Computed values

* TaNi2In (Fm-3m): DFT-PBEsol formation energy per atom -0.2 eV per atom
* Pt3RhCu2Al6 (I4mm): r²SCAN+D3(BJ) atomic volume 14 Å³ per atom
* BaLaTi2O5 (P4/mmm): vdW-DF2 calculated energy band gap 0.0 eV
* CaMg2Al2Se6 (P1): WC formation energy per atom -1.1 eV per atom
* NbPdGe (P63/mmc): DFT-HSE06 formation energy per atom -0.5 eV per atom
* SnSe2 (I-42d), -4.5% uniaxial strain along [110]: GLLB-SC calculated energy band gap 2.6 eV; vs experiment: unstrained SnSe2 (P-3m1): band gap 1.31 eV (indirect absorption edge at 5-300 K)
* Cs2Rb2BeP2 (R-3m): PET-OMAD-S (machine-learned potential) K0 15 GPa
* SrRhSn (P4/nmm): DFT-PBEsol formation energy per atom -0.6 eV per atom
* HfZrMo2 (Fm-3m): DFT-PBEsol orientationally averaged unscreened plasma frequency 8.414 eV, ⟨ρλ⟩ (orientational average) 3.901 10⁻¹⁶ Ω m², isotropic Poisson ratio (VRH) 0.419, polycrystalline P-wave velocity 4.368 km/s, transverse wave speed cT in a polycrystalline solid 1.633 km/s, elastic Debye temperature θD 211.2 K
* lautite (CuAsS) (Pnma): DFT-HSE06 (remark: doubtful) calculated Eg (direct) 0.978 eV
* WO2 (Fm-3m), at 5 GPa: DFT-PBEsol C44 84.81 GPa, isotropic Poisson ratio (VRH) 0.446
* LaPtSb (P63/mmc): DFT-PBEsol K0 98 GPa
* Mg2SeTe (P3m1), at 6 GPa: SCAN atomic volume 27 Å³ per atom
* Sn4SiGe5 (R3m), at 1 GPa: DFT-r2SCAN atomic volume 27 Å³ per atom
* In4GaP4As (I-4m2): DFT-PBEsol atomic volume 25 Å³ per atom
* CrSiTe3 (R-3), +2.4% uniaxial strain along [1-100], other dimensions held: r²SCAN+D3(BJ) magnetization M 0.6 μ_B/atom; vs experiment: unstrained CrSiTe3 (layered van der Waals honeycomb, R-3): saturation moment per atom 0.6 μB (single crystal, 2 K, isothermal magnetization)
* SrAuGa3 (I4mm), on the lattice of SrNiGa3: DFT-r2SCAN ρλ product along [001] 16.65 10⁻¹⁶ Ω m²
* Y2In2Se (R-3m): r²SCAN+SOC atomic volume 26 Å³ per atom
* NaSc2BiO6 (R3): DFT-HSE06 calculated energy band gap 3.5 eV
* PbGeSi3 (R3m): DFT-r2SCAN lowest zone-centre optic mode frequency (negative when imaginary) 35.53 1/cm
* NbRh2Cu (P4/mmm): SevenNet-0 (machine-learned potential) polycrystalline shear modulus in the Voigt-Reuss-Hill approximation 49.11 GPa, VRH-averaged elastic modulus E 137.3 GPa, C11 264.4 GPa, C12 180.9 GPa, C13 209.3 GPa, C33 308.7 GPa
* Ga2Al3N5 (Imm2), at 5 GPa: DFT-PBEsol atomic volume 11 Å³ per atom
* W2RuCu (Cmmm), on the lattice of W2RuPt: DFT-HSE06 electronic DOS in a window of about ±0.2 eV centered on the Fermi energy 0.425 states/eV per atom
* AgErTe2 (R-3m): DFT (LDA) electronic DOS in a window of about ±0.2 eV centered on the Fermi energy 4.482 states/eV per atom, Fermi velocity averaged over the Fermi surface 0.428 10⁵ m/s, spin polarization around the Fermi energy -90.51 %, largest on-site spin moment 2.479 μB